Computed values

[DFT-PBE] Pb7S4Se3 (space group R-3m), +0.75% uniaxial strain along [0001]: a-axis lattice constant = 4.300 Å, c = 74.49 Å, density = 7.583 g/cm3, mean nearest-neighbour distance = 3.039 Å, d_min(S–first shell) = 3.016 Å, longest S bond length in the first coordination shell = 3.020 Å
[DFT-PBEsol] Co5Pd (space group Amm2), +3% biaxial strain in the (001) plane: a-axis lattice constant = 8.358 Å, lattice constant b = 2.617 Å, c = 12.70 Å, density = 9.590 g/cm3, mean nearest-neighbour distance = 2.447 Å, d_min(Co–first shell) = 2.371 Å
[DFT-PBE] ZnTe (space group P63/mmc): a-axis lattice constant = 4.076 Å, c = 6.692 Å, average Zn-site bond length (8 nearest neighbors) = 3.002 Å
[DFT-PBEsol] CdHgTe2 (space group P3m1), +0.5% uniaxial strain along [11-20]: a-axis lattice constant = 4.589 Å, c = 7.518 Å, density = 6.854 g/cm3, mean nearest-neighbour distance = 2.814 Å, d_min(Te–first shell) = 2.811 Å, longest Te bond length in the first coordination shell = 2.824 Å
[DFT-PBEsol] orthorhombic HfNb2VO8 (space group Cmmm): a-axis lattice constant = 6.660 Å, lattice constant b = 6.756 Å, c = 6.076 Å, density = 6.599 g/cm3, mean nearest-neighbour distance = 2.006 Å, d_min(O–first shell) = 1.986 Å
[DFT-PBEsol] CdTe: a-axis lattice constant = 6.470 Å, density = 5.886 g/cm3, mean nearest-neighbour distance = 2.802 Å; vs observed: a = 6.46 Å (diamond-like), density = 5.84 g/cm³
[DFT-PBE] orthorhombic BaPbSn2O6 (space group Pmm2), biaxial ε∥ = +1%, (100) plane: a-axis lattice constant = 4.150 Å, lattice constant b = 8.412 Å, c = 4.217 Å, density = 7.647 g/cm3, mean nearest-neighbour distance = 2.214 Å, d_min(Ba–first shell) = 2.918 Å
[DFT-PBEsol] CaZrPd4Bi2 (space group R-3m), +1.5% biaxial strain in the (0001) plane: a-axis lattice constant = 4.840 Å, c = 23.64 Å, density = 10.13 g/cm3, mean nearest-neighbour distance = 2.767 Å, d_min(Bi–first shell) = 2.782 Å, longest Bi bond length in the first coordination shell = 3.474 Å
[DFT-PBE] NbMoS3Se, free-standing 2D crystal, -0.75% uniaxial strain along the shortest lattice vector: a-axis lattice constant = 3.288 Å, lattice constant b = 5.749 Å, mean nearest-neighbour distance = 2.450 Å, distance between the outermost atomic planes = 3.275 Å, d_min(Nb–first shell) = 2.456 Å, longest Nb bond length in the first coordination shell = 2.622 Å
[DFT-PBEsol] monoclinic PdNi3Si4 (space group Pm), +1% axial strain in the [001] direction: a-axis lattice constant = 5.211 Å, lattice constant b = 3.368 Å, c = 5.728 Å, density = 6.523 g/cm3, mean nearest-neighbour distance = 2.301 Å, d_min(Si–first shell) = 2.237 Å
[DFT-PBEsol] tetragonal WS2 (space group P42/mnm): a-axis lattice constant = 5.836 Å, c = 3.172 Å, density = 7.624 g/cm3, mean nearest-neighbour distance = 2.356 Å, smallest separation between any tungsten atom and another atom = 2.356 Å; vs observed: WS2 (P63/mmc): density = 7.73 g/cm³
[DFT (r2SCAN)] rhombohedral HfZr2Nb2N5 (space group R3m), external pressure of 12 GPa: a-axis lattice constant = 3.145 Å, c = 38.47 Å, density = 9.325 g/cm3, mean nearest-neighbour distance = 2.210 Å, d_min(Hf–first shell) = 2.195 Å, longest Hf bond length in the first coordination shell = 2.220 Å
[DFT-PBE] orthorhombic WP2 (space group Cmc21), +1% axial strain in the [010] direction: a-axis lattice constant = 3.181 Å, lattice constant b = 11.33 Å, c = 4.989 Å, density = 9.081 g/cm3, mean nearest-neighbour distance = 2.284 Å, d_min(P–first shell) = 2.174 Å; vs observed: WP2 (beta, orthorhombic, Cmc21): a = 3.165, c = 4.973 Å (Cmc21 setting, on the paper's own axes); unstrained WP2 (MoP2 type, Cmc21): density = 9.17 g/cm³
[PBE+D3(BJ)] trigonal ordered VSnS3.5Se0.5 (space group P3m1), -2% axial strain in the [11-20] direction: a-axis lattice constant = 3.488 Å, c = 22.85 Å, density = 4.487 g/cm3, mean nearest-neighbour distance = 2.457 Å, d_min(Sn–first shell) = 2.526 Å, longest Sn bond length in the first coordination shell = 2.542 Å
[DFT (r2SCAN)] NaZn2BO3F2 (space group R32), at 5 GPa: a-axis lattice constant = 4.789 Å, c = 15.38 Å, density = 4.088 g/cm3, mean nearest-neighbour distance = 1.746 Å, smallest separation between any zinc atom and another atom = 1.863 Å
[DFT (r2SCAN)] α-MnO2, magnetic ordering: ferromagnetic: a-axis lattice constant = 9.725 Å, c = 2.856 Å, density = 4.276 g/cm3, mean nearest-neighbour distance = 1.888 Å; vs observed: MnO2 (α, I4/m): a = 9.784 Å, density = 4.21 g/cm³
[r2SCAN+D3(BJ)] orthorhombic BrF3 (space group Cmc21) (remark: doubtful): a-axis lattice constant = 5.204 Å, lattice constant b = 7.402 Å, c = 6.257 Å, mean nearest-neighbour distance = 1.843 Å, d_min(Br–first shell) = 1.772 Å; vs observed: a = 5.315, b = 7.305, c = 6.624 Å (diffraction, on the paper's own axes)
[DFT-PBEsol] monoclinic NiAu (space group C2/m), biaxial ε∥ = -1%, (100) plane: a-axis lattice constant = 9.332 Å, lattice constant b = 2.738 Å, c = 4.437 Å, density = 15.68 g/cm3, mean nearest-neighbour distance = 2.524 Å, d_min(Ni–first shell) = 2.444 Å
[PBE+D3(BJ)] hexagonal ordered W0.5Mo0.5STe (space group P-6m2): a-axis lattice constant = 3.308 Å, c = 12.99 Å, density = 8.084 g/cm3, mean nearest-neighbour distance = 2.567 Å, d_min(Te–first shell) = 2.690 Å, longest Te bond length in the first coordination shell = 2.690 Å
[DFT-PBE] monoclinic ordered Ge2.5Si0.5N4 (space group Pm), -1% axial strain in the [001] direction: a-axis lattice constant = 8.042 Å, lattice constant b = 3.082 Å, c = 7.969 Å, density = 4.863 g/cm3, mean nearest-neighbour distance = 1.817 Å, d_min(Ge–first shell) = 1.833 Å
[DFT-PBEsol] trigonal B3PAsSb (space group P3m1): a-axis lattice constant = 3.430 Å, c = 8.437 Å, density = 5.023 g/cm3, mean nearest-neighbour distance = 2.043 Å
[DFT-PBE] ZrW2TiSi4 (space group Pm), -1.5% biaxial strain in the (001) plane: a-axis lattice constant = 4.851 Å, lattice constant b = 3.922 Å, c = 6.310 Å, density = 8.564 g/cm3, mean nearest-neighbour distance = 2.498 Å, d_min(W–first shell) = 2.536 Å
[DFT-PBEsol] monoclinic WMo2N3 (space group C2/m), -2.4% axial strain in the [001] direction: a-axis lattice constant = 14.82 Å, lattice constant b = 2.846 Å, c = 5.540 Å, density = 11.88 g/cm3, mean nearest-neighbour distance = 2.142 Å, d_min(W–first shell) = 2.134 Å
[DFT-PBE] monoclinic ordered In0.25Ga0.5Al0.25P (space group Pm), -2% axial strain in the [001] direction: a-axis lattice constant = 6.534 Å, lattice constant b = 3.986 Å, c = 6.733 Å, density = 3.837 g/cm3, mean nearest-neighbour distance = 2.389 Å, d_min(Ga–first shell) = 2.336 Å